AsFO (No. 9) by SevenNet-0+D3(BJ) (machine-learned potential) → average volume per atom 16.1 Å³/atom
BN (F-43m), -1% uniaxial strain along [001] by DFT-LDA → calculated minimum direct energy gap 8.665 eV [expt.: BN (hexagonal (layered), P63/mmc): smallest direct gap = 6.42 eV (film, 300 K, photocurrent excitation spectroscopy)]
Hf2VNbN4 (P3m1), on the lattice of Hf2TaNbN4 by r2SCAN meta-GGA → N(E) within ~0.2 eV of EF 0.362 states/eV per atom
Ge₃S₂Se₃Sn₂ (No. 160), under 1 GPa by r2SCAN meta-GGA (remark: without LO-TO splitting) → highest phonon wavenumber at q = 0 (without LO–TO splitting) 257 cm-1
V5Ni (Cmmm), at 6 GPa by HSE06 hybrid DFT → N(E) within ~0.2 eV of EF 0.774 states/eV per atom
CdCsNaS₂ (No. 156) by PET-MAD-S 1.6 (machine-learned potential) → formation energy -1.16 eV atom⁻¹
GeO₆Sc₂Zn (No. 146), [112̄0]–[11̄00] shear strain: +1.8% by r2SCAN meta-GGA → static relative permittivity 18.1
In3BPSb3 (R3m) by r2SCAN meta-GGA → density 5.481 g cm⁻³, mean nearest-neighbour (NN) spacing 2.535 angstrom, unit-cell edge length a 4.289 angstrom, unit-cell parameter c 42.87 angstrom, average distance from the P site to its 4 nearest neighbors 2.590 angstrom
Bi₅Ga₂In₃ (No. 160) by PET-OMAD-S (machine-learned potential) → second-order elastic constant C44 13.18 GPa, Poisson's ratio (Voigt–Reuss–Hill average) 0.323, longitudinal acoustic velocity (polycrystalline average) 2.786 km/s, transverse elastic wave velocity in the polycrystal 1.425 km/s, Debye temperature from elastic constants 144.7 K
MoSn₂ (No. 140) by HSEsol+SOC → average volume per atom 20.0 Å³/atom
MgCd5Te6 (C222) by r2SCAN meta-GGA (remark: without LO-TO splitting) → highest phonon wavenumber at q = 0 (without LO–TO splitting) 248 cm-1
Al₂AsIn₃Sb₄ (No. 160), constrained to the In₃Ga₂AsSb₄ lattice by DFT (PBEsol) → lowest ω_opt(Γ) (< 0 if imaginary) 27.19 cm-1
AlCaIr₂Ta (No. 119) by r2SCAN+D3(BJ) → N(E) within ~0.2 eV of EF 0.603 states/eV per atom, Drude ħω_p (rms average over x, y and z) 3.696 eV, intraband plasma frequency ωp (E ∥ ab) 3.563 eV, bare c-axis plasma frequency ωp,c 3.949 eV, orientation-averaged ρλ product 14.19 10⁻¹⁶ Ω m², product of resistivity and electron mean free path in the ab plane 15.13 10⁻¹⁶ Ω m²
Ge₅HfN₈ (No. 216) by DFT (PBEsol) → hole effective mass (harmonic mean over directions) 0.795 m_e, shear modulus (VRH average) 113.8 GPa, E_VRH 291.8 GPa, maximum phonon frequency at Γ (simulation cell) 921.4 cm-1, mixing enthalpy with respect to Fd3̄m Ge₃N₄ and Fd3̄m Hf₃N₄ 92.56 meV/atom, Poisson's ratio (Voigt–Reuss–Hill average) 0.282
C₂TaV₂ (No. 166) by AM05 → N(E) within ~0.2 eV of EF 0.523 states/eV per atom
Ba₂MnO₆Te (No. 225), (001) biaxial strain, ε∥ = +1.5%, ε⊥ = 0 by r2SCAN meta-GGA (remark: not the ground state) → lowest ω_opt(Γ) (< 0 if imaginary) 102.5 cm-1
Si5C3 (R3m), -1% uniaxial strain along [0001] by DFT (PBEsol) → lowest ω_opt(Γ) (< 0 if imaginary) 82.14 cm-1
MgO₂Zn (No. 115) by DFT-LDA → formation energy -2.30 eV atom⁻¹
Na2CdPbS2Se2 (Fmm2) by DFT (PBEsol) → calculated minimum direct energy gap 0.317 eV
Al₂GaZn₉ (No. 2) by DFT (PBEsol) → density 6.626 g cm⁻³, mean nearest-neighbour (NN) spacing 2.627 angstrom, unit-cell edge length a 5.438 angstrom, unit-cell edge length b 6.189 angstrom, unit-cell parameter c 6.200 angstrom, mean interatomic distance between aluminum and its 12 nearest neighbouring atoms 2.762 angstrom
GaIr₂Sc (No. 225), (110) in-plane biaxial strain of +1% by rSCAN → N(E) within ~0.2 eV of EF 0.106 states/eV per atom
TiMnRhPb (F-43m) by DFT (PBEsol) → lowest ω_opt(Γ) (< 0 if imaginary) 180.3 cm-1
AgHfPd₂ (No. 123) by r2SCAN meta-GGA → N(E) within ~0.2 eV of EF 0.694 states/eV per atom, average Fermi velocity 4.207 10⁵ m/s
CsLiO₄S (No. 216), constrained to the CsLiSeO₄ lattice by r2SCAN+D4 (remark: without LO-TO splitting) → highest phonon wavenumber at q = 0 (without LO–TO splitting) 1081 cm-1
As₂BeCs₄ (No. 166) by DFT (PBEsol) (remark: doubtful) → static relative permittivity 9.3
BaCd3Te4 (Cmmm) by DFT (PBEsol) → average volume per atom 30.6 Å³/atom
rocksaline MgMoN₂ by HSE12 → calculated minimum direct energy gap 2.705 eV
BiNaS₂ (No. 6) by PET-OMat-S (machine-learned potential) (remark: without LO-TO splitting) → highest phonon wavenumber at q = 0 (without LO–TO splitting) 311 cm-1
Be₄CdTe₅ (No. 119) by TM → me* 0.39 m_e
FeMn4 (I4/m) by optB88-vdW (remark: not the ground state; doubtful) → average volume per atom 10.6 Å³/atom
BaCu₂Mg (No. 166) by HSE06 hybrid DFT → second-order elastic constant C13 16.06 GPa, second-order elastic constant C33 50.34 GPa, second-order elastic constant C44 11.16 GPa, Poisson's ratio (Voigt–Reuss–Hill average) 0.315, longitudinal acoustic velocity (polycrystalline average) 3.373 km/s, transverse elastic wave velocity in the polycrystal 1.754 km/s
B11 TiAu (P4/nmm) by TM → N(E) within ~0.2 eV of EF 0.511 states/eV per atom, average Fermi velocity 4.016 10⁵ m/s